Calculated properties

GGA-PBEsol gives Ta4V2C3 (space group P3m1) a volume of 12.7 Å³/atom. Measurements on unstrained CuInSe2 (I-42d) find a volume of 24.26 Å³/atom (diffraction). PET-MAD-S 1.6 (machine-learned potential) gives α-copper indium diselenide (-0.8% strain applied along the [110] axis) a volume of 24.5 Å³/atom. rev-vdW-DF2 gives SrPdSb (space group P-6m2) (+2% uniaxial strain along [1-100]) a volume of 27.4 Å³/atom. HSE12s predicts that triclinic Mn3HgTe4 (space group P1) (+3% strain applied along the [010] axis) has a volume of 34.1 Å³/atom. LAK predicts that trigonal In2NP (space group P3m1) has a volume of 21.2 Å³/atom. GGA-PBEsol gives rhombohedral ordered AlP0.5Sb0.5 (space group R3m) (external pressure of 4 GPa) a volume of 23.2 Å³/atom. PET-MAD-S 1.6+D3(BJ) (machine-learned potential) gives tetragonal BeZnGe2N4 (space group I-4) a volume of 10.1 Å³/atom. PET-MAD-S 1.6+D3(BJ) (machine-learned potential) predicts that Rb2Cs2HgP2 (space group R-3m) has a volume of 41.2 Å³/atom.